First-principles data

crystal & space group & case & method & remark & result & measured \\
\hline
TiTaC$_{2}$ & P4/mmm & - & r²SCAN & - & incompressibility 304 GPa & - \\
NiAs-type MgTe & P63/mmc & - & r²SCAN & - & calculated minimum vertical band gap 2.730 eV & MgTe (F-43m): band gap 3.6 eV \\
hawleyite (cadmium sulfide) & - & - & r²SCAN & - & calculated minimum vertical band gap 1.435 eV & band gap 2.5 eV \\
Li$_{2}$BrCl & R$\bar{3}$m & - & r²SCAN & - & density 2.914 g/cm^3; mean nearest-neighbor separation 2.620 Å & - \\
LuCoTeSe & P3m1 & - & LDA & - & density 9.650 g/cm^3; mean nearest-neighbor separation 2.555 Å; a-axis lattice constant 3.736 Å; c lattice constant 6.272 Å; average nearest-neighbor distance at the 7-coordinate Lu site 2.872 Å & - \\
YGe2SbTe5 & P3m1 & P3m1 order with 20% unlike pairs & PBE & - & calculated band gap E$_{g}$ 0.50 eV & - \\
Sn4S5Se3 & R3m & -1.5% uniaxial strain along [1-100] & GLLB-SC & - & calculated band gap E$_{g}$ 1.32 eV & unstrained SnS1.25Se0.75 (alloy, P-3m1): optical gap 1.71 eV (300 K, piezoreflectance) \\
Sr$_{2}$ZrTiO$_{6}$ & Amm2 & - & MACE-MPA-0 (machine-learned potential) & - & Hill-averaged shear modulus G$_{H}$ 46.63 GPa; E$_{VRH}$ 124.2 GPa; VRH Poisson's ratio 0.332; longitudinal sound speed in the polycrystalline material 6.125 km s⁻¹; polycrystalline shear wave velocity 3.075 km s⁻¹; Debye characteristic temperature from elastic data 427.9 K & - \\
β-copper pyrophosphate & C2/m & - & CHGNet 0.3.0 (machine-learned potential) & - & atomic volume 11.5 Å3/atom & volume 10.91 Å³/atom (diffraction) \\
HfSnSi$_{2}$O$_{8}$ & I$\bar{4}$m2 & -1.5% uniaxial strain along [001] & MACE-MPA-0 (machine-learned potential) & - & atomic volume 10.9 Å3/atom & - \\
Ba2BiNbO6 & Amm2 & - & r²SCAN & doubtful & effective mass of electrons 3.86 m0 & - \\
Ga$_{4}$TeSe$_{3}$ & P3m1 & +1.5% uniaxial strain along [1-100], other dimensions held & PET-OMAD-S+D3(BJ) (machine-learned potential) & - & total energy per atom referenced to zero strain 1.446 meV/atom; uniaxial tensile stress (negative in compression) 1.266 GPa & - \\
Mg$_{3}$Hg & Pm$\bar{3}$m & on the lattice of Mg3In & r²SCAN & - & DOS within ~0.2 eV of E$_{F}$ 0.375 states/eV per atom & - \\
MgZnIn$_{4}$O$_{8}$ & F$\bar{4}$3m & - & BLYP & doubtful & hole effective mass (harmonic mean over directions) 1.814 m0 & - \\
MnFeAsCl & P3m1 & at 4 GPa & PBEsol & - & a-axis lattice constant 3.592 Å; c lattice constant 5.482 Å; density 5.996 g/cm^3; mean nearest-neighbor separation 2.371 Å; average nearest-neighbor distance at the 7-coordinate Fe site 2.458 Å & - \\
YSc$_{2}$N$_{3}$ & P$\bar{3}$m1 & -1.5% biaxial strain in the (0001) plane & MACE-MPA-0 (machine-learned potential) & - & atomic volume 12.3 Å3/atom & - \\
yttrium orthoaluminate & R32 & - & SCAN & - & calculated minimum vertical band gap 4.915 eV & - \\
La2MnSiO6 & P4/mmm & - & optB88-vdW & - & DOS within ~0.2 eV of E$_{F}$ 0.218 states/eV per atom; spin polarisation in the vicinity of the Fermi level -70.06 %; largest atomic spin magnetic moment 2.945 μB & - \\
MnFe$_{4}$Pd$_{2}$Ni$_{3}$ & P4mm & - & PET-OMat-S (machine-learned potential) & without LO-TO splitting & highest-frequency Γ mode without LO–TO splitting 266 cm⁻¹ & - \\
VPtS$_{4}$ & P2/m & - & LDA & - & total magnetic moment per atom 0.18 μB/atom & - \\
BaLaSn$_{2}$O$_{6}$ & R32 & at 6 GPa & PBE & - & change in cell volume -4.266 % & - \\
Ba$_{3}$HfTi$_{2}$O$_{9}$ & Amm2 & +2% uniaxial strain along [001] & MACE-MPA-0 (machine-learned potential) & - & atomic volume 14.1 Å3/atom & - \\
InBSbAs & Pmm2 & - & WC & doubtful: it includes the strain energy of another functional's geometry & formation enthalpy 0.29 eV per atom & - \\
chlorargyrite (silver chloride) & - & - & LDA & without LO-TO splitting & highest-frequency Γ mode without LO–TO splitting 130 cm⁻¹ & highest zone-centre phonon 105 cm⁻¹ (290 K, far-infrared reflection) \\